Simulation summary

Calculations on Pb2Zr3O8 (C2/m, monoclinic) with HSE06 yield a bulk modulus K of 52 GPa.
With r2SCAN+SOC, we obtain for a neutral gold vacancy defect (Vac_Au) (next to 7 Au, 3 In and 2 Pd) in PdAu4In (C2/m, monoclinic) (relative to the pure elements, supercell of 36 atoms) (remark: doubtful: it includes the strain energy of another functional's geometry) a ΔEf of 0.47 eV.
Calculations on a neutral hafnium vacancy defect (Vac_Hf) (site 6 of 6) in Hf6TiC5N2 (Cm, monoclinic) (simulation box of 42 atoms) with TM yield a near-Fermi-level density of states (DOS, window half-width ≈ 0.4 eV) of 0.176 states/eV per atom.
With PBEsol, we obtain for the (001) facet of BaCuSn2 (Cmcm, orthorhombic) (thickness t = 4.6 Å) a γ_surf of 0.75 J/m^2.
With HSE06, we obtain for a calcium atom occupying a niobium lattice site (Ca_Nb) (5-fold site) in γ-Nb4N3 (site fraction 1/20) a near-Fermi-level density of states (DOS, window half-width ≈ 0.4 eV) of 0.319 states/eV per atom.
With HSE06, we obtain for a neutral germanium-on-silicon antisite defect (Ge_Si) (site 2 of 2) in Ge5Si2C (Cm, monoclinic) (simulation box of 32 atoms) a near-Fermi-level density of states (DOS, window half-width ≈ 0.4 eV) of 0.029 states/eV per atom.
Calculations on a gold atom occupying a nickel lattice site (Au_Ni) (site 1 of 2) in CrRhNi6 (P-6m2, hexagonal) (site fraction 1/18) with r2SCAN yield a near-Fermi-level density of states (DOS, window half-width ≈ 0.4 eV) of 1.188 states/eV per atom, a spin polarization near EF of -19.71 %, a total magnetic moment per cell of 23.41 μ_B and a maximum site-projected spin moment of 2.999 μ_B.
With LDA, we obtain for an aluminum atom occupying a zinc lattice site (Al_Zn) (site 1 of 3) in ordered Mg0.25Zn0.75S (Cm, monoclinic) (site fraction 1/12) (remark: doubtful: it includes the strain energy of another functional's geometry) a substitution energy of 0.97 eV.
Calculations on an ultrathin sheet of GaSe2 (P-1, triclinic) (1-layer) with TPSS yield a calculated band gap of 0.81 eV.
With PBEsol+SOC, we obtain for Ba2PrSbO6 (R-3, rhombohedral) (remark: doubtful) a maximum site-projected spin moment of 1.763 μ_B and a maximum on-site orbital magnetic moment (absolute value) of 1.529 μ_B.
Calculations on a ruthenium atom occupying an iridium lattice site (Ru_Ir) in IrGaAl4 (Fddd, orthorhombic) (site fraction 1/4) with N12 yield a near-Fermi-level density of states (DOS, window half-width ≈ 0.4 eV) of 0.337 states/eV per atom.
Calculations on Mg2Zn3S5 (I-4m2) with r2SCAN+D3(BJ) yield a calculated minimum vertical band gap of 3.175 eV.
Calculations on the (100) facet of Ag3AsSe4 (Pmn21, orthorhombic) (thickness t = 11.9 Å) with HSE06 yield a γ_surf of 0.20 J/m^2.
With PBEsol, we obtain for the (001) surface of Fe2Co3Pt4 (C2/m) (22.5 Å film) a near-Fermi-level density of states (DOS, window half-width ≈ 0.2 eV) of 0.976 states/eV per atom, a spin polarization near EF of -55.65 % and a maximum site-projected spin moment of 2.924 μ_B.
Calculations on Ag2MnSnS4 (I-4, tetragonal) with HSE06 yield a calculated maximum bandgap in the neighbourhood of the Fermi energy of 1.872 eV, a calculated energy separation between the highest filled and lowest empty states of 1.872 eV and a maximum site-projected spin moment of 4.464 μ_B. Measurements on Ag2MnSnS4 (monoclinic) find a band gap of 2.0 eV.
With r2SCAN+SOC, we obtain for the (11-20) surface of VMo2C2 (R-3m) (10.3 Å film) a WF of 4.12 eV.
Calculations on a neutral N vacancy (site 2 of 3) in In4N3P (P3m1) (32-atom cell, from the pure elements) with r2SCAN yield a ΔEf of 1.64 eV.
Calculations on a chromium atom occupying a tantalum lattice site (Cr_Ta) (site 1 of 2) in 6R-TaS2 (R3m, rhombohedral) (site fraction 1/8) with r2SCAN+rVV10 yield a cell length a of 3.350 Å, a lattice constant c of 35.86 Å, an average bond length at the dopant site (6 nearest neighbors) of 2.402 Å and a per-atom volume change ΔV/V0 of 0.082 %.
Calculations on the (101) facet of Ti2IrGe2 (P4/mnc, tetragonal) (thickness t = 9.6 Å) with PBEsol yield a γ_surf of 1.53 J/m^2.
With HSE06, we obtain for a sodium atom occupying a magnesium lattice site (Na_Mg) (site 3 of 3) in Mg5P8 (C2/m, monoclinic) (site fraction 1/20) a calculated maximum bandgap in the neighbourhood of the Fermi energy of 1.146 eV and a calculated energy separation between the highest filled and lowest empty states of 0.000 eV.
With PBEsol, we obtain for the (100) facet of V5Si (Cmmm, orthorhombic) (thickness t = 8.1 Å) a near-Fermi-level density of states (DOS, window half-width ≈ 0.2 eV) of 0.985 states/eV per atom.
Calculations on Hf2Pt2InSb (I-42d) with PET-OMat-S (machine-learned potential) yield an elastic stiffness coefficient c44 of 68.54 GPa, a VRH Poisson's ratio of 0.292, a polycrystalline longitudinal sound velocity of 4.098 km/s, a transverse sound velocity vt of the polycrystalline aggregate of 2.220 km/s and a Debye characteristic temperature from elastic data of 264.8 K.
With r2SCAN+rVV10, we obtain for ZnCo2O4 (Fd-3m) a calculated maximum bandgap in the neighbourhood of the Fermi energy of 1.574 eV and a calculated energy separation between the highest filled and lowest empty states of 1.574 eV. Experiment gives ZnCo2O4 (Fd-3m) an optical gap of 2.26 eV (film, optical transmission).
With HSEsol+SOC, we obtain for NbPt3Al2 (P4/mmm, tetragonal) a near-Fermi-level density of states (DOS, window half-width ≈ 0.2 eV) of 0.334 states/eV per atom.